First-principles data

Formula & Symmetry & Method & Remark & V/N [Å³ per atom] & experimental value \\
\hline
Pt2CoPdNi4Si4 & I4mm & DFT-PBEsol & - & 12.1 & - \\
chalcopyrite CdGeAs$_2$ & - & DFT-PBEsol & - & 25.0 & - \\
Cu$_2$HgSiTe$_2$S$_2$ & Fmm2, No. 42 & hybrid DFT (HSE06) & - & 23.9 & - \\
NdIrInAl2Ga2 & P-4m2 & DFT-PBEsol & - & 19.0 & - \\
InAl$_3$As$_2$Sb$_2$ & R3m, No. 160 & MACE-MPA-0+D3(BJ) (machine-learned potential) & - & 27.2 & - \\
Pt$_{12}$SiGe$_3$ & Cm, No. 8 & DFT-PBEsol & - & 15.0 & - \\
Ti$_3$Br$_5$Cl & Cm, No. 8 & rev-vdW-DF2 & doubtful: it relaxed to a cell whose proportions differ from the given one's by over 8% & 22.0 & - \\
Fr$_3$KBrCl$_3$ & Amm2, No. 38 & DFT-PBEsol & - & 41.7 & - \\
La5NO2S4 & C2/m & SevenNet-0 (machine-learned potential) & - & 22.2 & - \\
V2IrCo2 & P4/mbm & DFT (r2SCAN) & - & 12.0 & - \\
SiGe & P4$_1$22, No. 91 & DFT (r2SCAN) & - & 21.5 & - \\
Sr$_5$CaSe$_6$ & P$\bar{6}$2m, No. 189 & hybrid DFT (HSE06) & - & 30.2 & - \\
NbTaMo$_7$ & Fmm2, No. 42 & r2SCAN+D3(BJ) & - & 15.9 & - \\
LaRhGe & P6$_3$/mmc, No. 194 & DFT-PBEsol & - & 21.6 & - \\
Cd$_3$Zn$_2$SeTe$_4$ & Imm2, No. 44 & PET-MAD-S 1.6 (machine-learned potential) & - & 31.1 & - \\
HfZrIr$_2$W$_2$ & Imm2, No. 44 & DFT (r2SCAN) & - & 17.4 & - \\
tetragonal H$_4$NBr & - & r2SCAN+D3(BJ) & - & 10.7 & volume 11.70 Å³/atom (diffraction) \\
Np$_2$Pt$_2$In & P4/mbm, No. 127 & DFT-PBEsol & - & 21.2 & - \\
La$_2$Ir$_2$Ni & Immm, No. 71 & MACE-MPA-0 (machine-learned potential) & - & 21.3 & - \\
Ag$_2$HgSiSe$_2$Te$_2$ & C2, No. 5 & PET-OMAD-S (machine-learned potential) & - & 27.9 & - \\
BaAgF$_6$ & R$\bar{3}$m, No. 166 & BLYP & - & 16.1 & - \\
Pd$_2$NiTe$_6$ & P$\bar{3}$1m, No. 162 & DFT-PBEsol & - & 23.4 & - \\
Ru$_3$Co$_3$Ni$_2$Al$_4$ & P2/m, No. 10 & SevenNet-l3i5 (machine-learned potential) & - & 12.3 & - \\
ZnGeWO$_6$ & P$\bar{3}$1c, No. 163 & SevenNet-0 (machine-learned potential) & - & 10.6 & - \\